trigonal Se (P3221): calculated and measured properties

### Lattice constant c
| source | value | notes |
|---|---|---|
| r2SCAN+rVV10 | 5.037 Å | calculated |
| r2SCAN+D4 | 5.015 Å | calculated |
| r2SCAN+D3 | 5.021 Å | calculated |
| r2SCAN+D3(BJ) | 5.021 Å | calculated |
| r2SCAN | 4.991 Å | calculated |
| HSE06 | 4.885 Å | calculated |
| revPBE+D3 | 5.146 Å | calculated |
| PBE | 5.048 Å | calculated |
| LDA | 5.121 Å | calculated |
| PBE+D3(BJ) | 5.134 Å | calculated |
| r2SCANh | 4.938 Å | calculated |
| PBEsol | 5.127 Å | calculated |
| PBE+D3 | 5.128 Å | calculated |
| PBE0 | 4.876 Å | calculated |
| lab | 4.95 Å | 298 K, crystalline |
| lab | 4.954 Å | hexagonal (gray) |
| lab | 4.959 Å | metallic, hexagonal A8, 298 K |

### Poisson's ratio
| source | value | notes |
|---|---|---|
| LDA | 0.226 | calculated |
| PBE+D3(BJ) | 0.217 | calculated |
| r2SCAN+D3(BJ) | 0.262 | calculated |
| PET-MAD-S 1.6 (machine-learned potential) | 0.25 | calculated |
| AM05 | 0.198 | calculated |
| PBE+D3 | 0.214 | calculated |
| revPBE+D3(BJ) | 0.196 | calculated |
| rev-vdW-DF2 | 0.232 | calculated |
| r2SCAN+rVV10 | 0.271 | calculated |
| PBEsol | 0.224 | calculated |
| PET-OMat-S (machine-learned potential) | 0.194 | calculated |
| MACE-MPA-0+D3(BJ) (machine-learned potential) | 0.343 | calculated |
| PBE | 0.221 | calculated |
| r2SCAN | 0.27 | calculated |
| lab | 0.27 | from measured elastic constants, ultrasonic |

### Shear modulus
| source | value | notes |
|---|---|---|
| rev-vdW-DF2 | 15.8 GPa | calculated |
| r2SCAN+D3(BJ) | 10.92 GPa | calculated |
| PBE+D3(BJ) | 19.02 GPa | calculated |
| PET-OMat-S (machine-learned potential) | 6.24 GPa | calculated |
| PBEsol+D3(BJ) | 29.48 GPa | calculated |
| PBE | 6.4 GPa | calculated |
| r2SCAN | 7.74 GPa | calculated |
| PET-MAD-S 1.6 (machine-learned potential) | 4.49 GPa | calculated |
| PBE+D3 | 14.05 GPa | calculated |
| r2SCAN+rVV10 | 11.24 GPa | calculated |
| PBEsol | 19.78 GPa | calculated |
| AM05 | 14.83 GPa | calculated |
| MACE-MPA-0+D3(BJ) (machine-learned potential) | 7.22 GPa | calculated |
| LDA | 26.16 GPa | calculated |
| lab | 6.46 GPa | gray |
| lab | 9.2 GPa | trigonal, isotropic value for single-crystal data |
| lab | 6.6 GPa | trigonal gray, polycrystal |

### Debye temperature
| source | value | notes |
|---|---|---|
| PET-OMat-S (machine-learned potential) | 126.2 K | calculated |
| LDA | 248.4 K | calculated |
| PBEsol | 217.4 K | calculated |
| AM05 | 190.7 K | calculated |
| r2SCAN | 141.1 K | calculated |
| revPBE+D3(BJ) | 241.1 K | calculated |
| PBE+D3(BJ) | 224 K | calculated |
| lab | 150 K | hexagonal, determined at low temperature |
| lab | 151.7 K | hexagonal, calorimetric, low-temperature limit, below 4 K |
| lab | 152.5 K | compiled low-temperature limit |

### C12
| source | value | notes |
|---|---|---|
| PBE+D3 | 6.61 GPa | calculated |
| r2SCAN+rVV10 | 8.46 GPa | calculated |
| PBEsol | 10.42 GPa | calculated |
| PBE | 2.5 GPa | calculated |
| PET-MAD-S 1.6 (machine-learned potential) | 1.99 GPa | calculated |
| AM05 | 5.63 GPa | calculated |
| r2SCAN+D3(BJ) | 7.56 GPa | calculated |
| PBEsol+D3(BJ) | 14.87 GPa | calculated |
| LDA | 15.03 GPa | calculated |
| revPBE+D3(BJ) | 9.9 GPa | calculated |
| rev-vdW-DF2 | 8.8 GPa | calculated |
| PET-OMat-S (machine-learned potential) | 1.9 GPa | calculated |
| r2SCAN | 5.39 GPa | calculated |
| MACE-MPA-0+D3(BJ) (machine-learned potential) | 12.84 GPa | calculated |
| lab | 6.6 GPa | single crystal |
| lab | 7.1 GPa | hexagonal, single crystal, 300 K |

### Cohesive energy
| source | value | notes |
|---|---|---|
| PBE | 2.62 eV/atom | calculated |
| r2SCAN+rVV10 | 2.7 eV/atom | calculated |
| r2SCAN | 2.53 eV/atom | calculated |
| lab | 56.7 kcal/mol, or 2.46 eV per atom | - |
| lab | 223.4 kJ/mol, or 2.315 eV per atom | enthalpy of formation of monatomic gas at 298 K |
| lab | 227 kJ/mol, or 2.35 eV per atom | atomisation energy |
| lab | 217 kJ/mol, or 2.25 eV per atom | 0 K |

### C33
| source | value | notes |
|---|---|---|
| PET-OMat-S (machine-learned potential) | 59.65 GPa | calculated |
| LDA | 116.4 GPa | calculated |
| AM05 | 82.89 GPa | calculated |
| PET-MAD-S 1.6 (machine-learned potential) | 59.15 GPa | calculated |
| PET-OMat-S+D3(BJ) (machine-learned potential) | 70.17 GPa | calculated |
| PBEsol+D3(BJ) | 126.4 GPa | calculated |
| rev-vdW-DF2 | 89.71 GPa | calculated |
| PBEsol | 103.2 GPa | calculated |
| PBE+D3(BJ) | 99.28 GPa | calculated |
| PBE | 70.62 GPa | calculated |
| PBE+D3 | 87.08 GPa | calculated |
| r2SCAN+rVV10 | 90.58 GPa | calculated |
| r2SCAN | 81.06 GPa | calculated |
| revPBE+D3(BJ) | 109.6 GPa | calculated |
| lab | 74.1 GPa | - |
| lab | 83.6 GPa | at room temperature, on a single crystal |
| lab | 76.1 GPa | trigonal, single crystal, 298 K |

### Lattice constant a
| source | value | notes |
|---|---|---|
| HSEsol | 4.333 Å | calculated |
| PBE | 4.53 Å | calculated |
| r2SCAN+D3(BJ) | 4.316 Å | calculated |
| PBE0 | 4.846 Å | calculated |
| PBEsol | 4.031 Å | calculated |
| r2SCANh | 4.587 Å | calculated |
| PBE+D3(BJ) | 4.059 Å | calculated |
| HSE06+D3 | 4.194 Å | calculated |
| r2SCAN+D4 | 4.36 Å | calculated |
| r2SCAN | 4.507 Å | calculated |
| r2SCAN+D3 | 4.325 Å | calculated |
| PBE+D3 | 4.068 Å | calculated |
| LDA | 3.945 Å | calculated |
| HSE06 | 4.849 Å | calculated |
| lab | 4.36 Å | gray (hexagonal) |

### Highest zone-center phonon (calculated without LO-TO splitting)
| source | value | notes |
|---|---|---|
| PBEsol+D3(BJ) | 194.4 cm⁻¹ | calculated |
| r2SCAN+rVV10 | 230.3 cm⁻¹ | calculated |
| LDA | 197.7 cm⁻¹ | calculated |
| revPBE+D3 | 211.4 cm⁻¹ | calculated |
| r2SCAN | 245.4 cm⁻¹ | calculated |
| AM05 | 211.9 cm⁻¹ | calculated |
| rVV10 | 192.7 cm⁻¹ | calculated |
| PET-OMat-S+D3(BJ) (machine-learned potential) | 207.5 cm⁻¹ | calculated |
| r2SCAN+D3(BJ) | 231.8 cm⁻¹ | calculated |
| PET-MAD-S 1.6 (machine-learned potential) | 234.5 cm⁻¹ | calculated |
| PBEsol | 201.2 cm⁻¹ | calculated |
| revPBE+D3(BJ) | 202.7 cm⁻¹ | calculated |
| PBE+D3(BJ) | 202.9 cm⁻¹ | calculated |
| PBE | 227.7 cm⁻¹ | calculated |
| lab | 237 cm⁻¹ | trigonal selenium, single crystal, A1, Raman |
| lab | 233 cm⁻¹ | trigonal, vibrational spectroscopy |
| lab | 236 cm⁻¹ | chain-structured selenium, powder, Raman spectroscopy |

### Young's modulus
| source | value | notes |
|---|---|---|
| PBE+D3 | 34.12 GPa | calculated |
| MACE-MPA-0+D3(BJ) (machine-learned potential) | 19.41 GPa | calculated |
| PBEsol | 48.4 GPa | calculated |
| PBE+D3(BJ) | 46.41 GPa | calculated |
| PBE | 15.67 GPa | calculated |
| r2SCAN+rVV10 | 28.59 GPa | calculated |
| r2SCAN+D3(BJ) | 27.56 GPa | calculated |
| AM05 | 35.55 GPa | calculated |
| LDA | 64.13 GPa | calculated |
| r2SCAN | 19.65 GPa | calculated |
| PET-MAD-S 1.6 (machine-learned potential) | 11.22 GPa | calculated |
| revPBE+D3(BJ) | 59.8 GPa | calculated |
| PBEsol+D3(BJ) | 72.13 GPa | calculated |
| PET-OMat-S (machine-learned potential) | 14.9 GPa | calculated |
| lab | 23.4 GPa | hexagonal, isotropic average of single-crystal elastic constants, ultrasonics |